Computed values

| Formula | Space group | Case | Functional | Computed band-gap energy [eV] | experimental value |
|---|---|---|---|---|---|
| wilkmanite (Ni3Se4) | C2/m | (110) surface, 3.5 Å film | GGA-PBE | 0.00 | bulk Ni3Se4 (C2/m): band gap = 0 eV (metallic, no gap) |